[HSE06] Ta₃Nb₈ (No. 12), neutral niobium monovacancy (V_Nb) (next to 7 Nb and 1 Ta), 33-atom supercell, Ta-rich conditions (remark: doubtful: it includes the strain energy of another functional's geometry): ΔEf = 3.06 eV
[LDA] Hf₂InN (No. 166), arsenic dopant on a nitrogen site (As_N), 1 out of 7: electronic density of states near the Fermi level (within about 0.4 eV) = 0.386 states/eV per atom
[PBEsol] Y₂Pt₄Ga₃Si (No. 115): electronic density of states near the Fermi level (within about 0.4 eV) = 0.441 states/eV per atom
[SOGGA11-X] BeCd₃S₄ (No. 215), bismuth dopant on a sulfur site (Bi_S), 1 out of 16: computed widest band gap in the vicinity of the Fermi level = 1.550 eV, computed electronic gap between occupied and empty levels = 0.000 eV, total spin magnetic moment of the cell = 1 μ_B, maximum local spin moment = 0.333 μ_B
[Stillinger-Weber (force field)] Cd₅HgS₃Se₃ (No. 8): shear modulus (VRH average) = 33.07 GPa, E_VRH = 83.33 GPa, highest zone-center phonon frequency of the computed cell = 357.8 1/cm, formation energy referenced to the R3m phases of Hg₂SSe and Cd₂SSe = -1.553 meV per atom, Poisson's ratio (Voigt–Reuss–Hill average) = 0.260, vL (polycrystal) = 4.204 km s⁻¹
[HSE06] Cs₆AlSb₃ (No. 11): enthalpy of formation = -0.50 eV/atom
[rev-vdW-DF2] TaNb₂WSe₈ (No. 25): electronic density of states near the Fermi level (within about 0.4 eV) = 0.611 states/eV per atom
[HSE06] GeSi₂ (No. 53), neutral silicon monovacancy (V_Si) (next to 1 Ge and 3 Si), simulation box of 24 atoms (remark: doubtful): computed electronic gap between occupied and empty levels = 0.000 eV
[MACE-MPA-0 (machine-learned potential)] Zn8S5Te3 (P3m1), Cd substituting for Zn (site 6 of 8), 1 in 32: substitution energy = 0.20 eV
[PET-OMAD-S (machine-learned potential)] ordered NbW₀.₅Mo₀.₅Se₄ (No. 1), neutral niobium monovacancy (V_Nb) (site 1 of 2), 24-atom cell, μi = μi(pure element) (remark: doubtful: it includes the strain energy of another functional's geometry): ΔEf = 5.39 eV
[PBEsol+SOC] NaScS₂ (No. 166), arsenic dopant on a sulfur site (As_S), 1 out of 14 (remark: doubtful: the moment doesn't fit the electron count, so bands are partly filled on this k-mesh): total spin magnetic moment of the cell = 0.674 μ_B, maximum local spin moment = 0.169 μ_B, largest magnitude of the atomic orbital moment μL = 0.058 μ_B
[SevenNet-l3i5 (machine-learned potential)] Sc2Te3 (P21/m): V/N = 30.5 Å^3/atom [experiment: Sc2Te3 (Fddd): volume 29.41 Å³/atom (298 K, diffraction)]
[r²SCAN+D3(BJ)] Cu₃Al₄(112̄0) (No. 166), d_slab = 5.6 Å: WF = 4.30 eV
[N12] Pt₂ZnSi₂ (No. 12): electronic density of states near the Fermi level (within about 0.2 eV) = 0.298 states/eV per atom
[Stillinger-Weber (force field)] ordered Cd₀.₂Zn₀.₈S(100) (No. 44), d_slab = 7.7 Å: surface formation energy = 1.12 J m⁻²
[HISS] AlB2-type CrB2 (P6/mmm): electronic density of states near the Fermi level (within about 0.4 eV) = 0.164 states/eV per atom, degree of spin polarisation around EF = 5.15 %, maximum local spin moment = 2.581 μ_B [experiment: ordered moment 0.5 μB (hexagonal C32 (AlB2-type), single crystal, for Cr, neutron scattering)]
[r²SCAN+rVV10] Hg₃STe₂(010) (No. 44), d_slab = 13.4 Å (remark: doubtful: it includes the strain energy of another functional's geometry): surface formation energy = 0.24 J m⁻²
[vdW-DF2] galena (lead monosulfide) (No. 225), magnesium dopant on a lead site (Mg_Pb), 1 out of 16: substitution energy = -1.17 eV
[HSE06] Cr2InCl6 (P-31m), (11-20) surface, 12.4 Å film: computed band gap = 1.47 eV
[PBEsol] BaMnAs₂O₈ (No. 12) (remark: not the ground state): V/N = 13.8 Å^3/atom
[r²SCAN+D4] CdGa₅Al₅O₁₆ (No. 8), neutral oxygen monovacancy (V_O) (site 8 of 12), 27-atom cell, μi = μi(pure element): ΔEf = 5.58 eV
[HISS] CaCoO (P42/mmc) (remark: doubtful: the run may have ended in a false, metastable or unconverged electronic or spin state): computed band gap = 0.00 eV
[PET-OMAD-S+D3(BJ) (machine-learned potential)] ZrSnS3Se (C2/m), Pb substituting for Sn (next to 4 S and 2 Se), 1 in 4: substitution energy = 1.32 eV
[r2SCAN] MoRuIrO₆(112̄0) (No. 156), d_slab = 6.9 Å (remark: doubtful): computed band gap = 0.00 eV
[PBEsol] AlY (No. 221): computed band gap = 0.00 eV
[HSE06] CsZnInP2 (C2/m), (010) surface, 8.3 Å film: surface formation energy = 0.46 J m⁻²
[r²SCAN+D3(BJ)] Ni₂PTe₂ (No. 194), two-dimensional (2D) nanosheet, 1-layer: enthalpy of formation = -0.21 eV/atom
[r²SCAN+D3(BJ)-ATM] Pt5S2Se3Te5 (P3m1), Sb substituting for Te (site 4 of 5), 1 in 15: substitution energy = -0.07 eV
[LDA] Cd₂ZrO₄ (No. 95) (remark: doubtful: it includes the strain energy of another functional's geometry): enthalpy of formation = -2.29 eV/atom
[PBEsol+SOC] Cu3Au-type Pt₃In(111), d_slab = 9.2 Å: electronic density of states near the Fermi level (within about 0.2 eV) = 0.905 states/eV per atom
[rMS-RPBEl] ordered Zn₀.₅Cd₁.₅GaNO₂ (No. 1) (remark: doubtful: it includes the strain energy of another functional's geometry): formation energy referenced to the Cmc21 phases of Zn₂GaNO₂ and Cd₂GaNO₂ = 8.356 meV per atom
[HISS] FeCo₂(001) (No. 12), d_slab = 11.9 Å: magnetic moment = 2.30 μB/atom